First-principles data

Sn$_{4}$Te$_{3}$Se [Pm] was studied in r2SCAN+rVV10, where its ρ equals 6.27 g cm⁻³, its signed distance to the hull of all other phases (positive above) equals 19 meV per atom and its cohesive energy E$_{c}$ equals 3.32 eV per atom.

MgNaPO$_{4}$ [P6$_{3}$] was studied in PBEsol, where its minimum principal piezoelectric strain coefficient for a field along the polar axis equals -2.8 pC/N, its highest piezoelectric coupling k² for thickness-shear vibration equals 3.7 %, its largest transverse piezoelectric stress coefficient e$_{31}$,f of a film clamped in plane equals 0.30 C m⁻² and its max. harvester FoM e$_{31}$,f²/ε equals 1.5 GPa.

Al$_{3}$VB$_{8}$ [P6/mmm] was studied in r²SCAN, where its largest local moment equals 0.80 Bohr magnetons, its spontaneous magnetization equals 0.00 T, its abs(P(E$_{F}$)) equals 0.00 % and its energetic preference for ferromagnetism over the lowest-lying alternative ordering equals -32 meV per magnetic atom.

Zr$_{5}$N$_{4}$ [I4/m] was studied in r²SCAN, where its formation energy per atom equals -1.76 eV per atom.

VLiK$_{2}$O$_{4}$ [P2$_{1}$] was studied in r²SCAN, where its compression modulus equals 39 GPa.

BaCdSiS4 [Ama2] was studied in r2SCAN+rVV10, where its max. k_t² equals 2.3 %, its d$_{33}$,max equals 8.2 pC/N, its maximum longitudinal piezoelectric constant e$_{33}$ equals 0.34 C m⁻², its largest transverse piezoelectric stress coefficient e$_{31}$,f of a film clamped in plane equals 0.29 C m⁻², its g$_{33}$,max equals 103.9 mV m/N and its max. harvester FoM e$_{31}$,f²/ε equals 1.0 GPa.

Within r²SCAN, MgSiF6 [R-3] (temperature: 300) is found to have a largest principal value of the r2SCAN BTE lattice thermal conductivity tensor at 300 K of 9.49 W m-1 K-1, a directionally averaged lattice thermal conductivity κ$_{l}$ at 300 K for a monoisotopic composition (Peierls–Boltzmann equation, r2SCAN) of 7.66 W m-1 K-1, a fractional four-phonon contribution to the inverse lifetime of heat-carrying phonons at 300 K from Boltzmann transport theory at the r2SCAN level of 27.9 %, a phonon mean free path at 50% cumulative lattice thermal conductivity at 300 K (BTE, r2SCAN) of 29.0 nm, a lattice thermal conductivity κ$_{a}$ at 300 K from r2SCAN BTE calculations of 6.66 W m-1 K-1 and a b-axis κ$_{l}$ at T = 300 K obtained by solving the BTE with the r²SCAN functional of 6.66 W m-1 K-1.

SiO$_{2}$ [Cc] was studied in r²SCAN (remark: without LO-TO splitting), where its highest-frequency Γ mode without LO–TO splitting equals 1251 cm-1. In the lab, SiO2 (P42/mnm) shows a highest zone-centre phonon of 966.2 cm⁻¹ (Raman).

Ga$_{2}$CaO$_{4}$ [Pnma] (temperature: 300) was studied in Boltzmann equation in PET-MAD, on a structure that the potential relaxed and DFT didn't, where its orientationally averaged κ$_{ph}$ at T = 300 K from the BTE with MLIP force constants equals 7.55 W m-1 K-1, its lattice thermal conductivity (LTC) along the highest-LTC direction, MLFF-based BTE, 300 K equals 10.83 W m-1 K-1, its min. principal κ$_{L}$ (300 K, BTE, MLIP) equals 5.24 W m-1 K-1, its anisotropy factor κ$_{lat}$(max)/κ$_{lat}$(min) at T = 300 K from the BTE with MLIP force constants equals 2.07, its MLIP-BTE average κ$_{lat}$ at 300 K with no isotope scattering equals 7.60 W m-1 K-1 and its average phonon broadening relative to mode frequency at 300 K from the BTE with a machine-learning force field equals 2.20 %.

K$_{6}$O$_{2}$Se [P$\bar{3}$1m] was studied in r2SCAN+rVV10, where its shear modulus G equals 7 GPa and its Young modulus equals 17 GPa.

Pr$_{3}$Yb$_{3}$B$_{5}$O$_{15}$ [P6$_{3}$mc] was studied in HSE06, where its average volume per atom equals 11.9 Å³/atom.

Within r²SCAN, the (01-13) surface of Li5Al4 [P-3m1] is found to have a specific surface energy of 0.85 J m-2.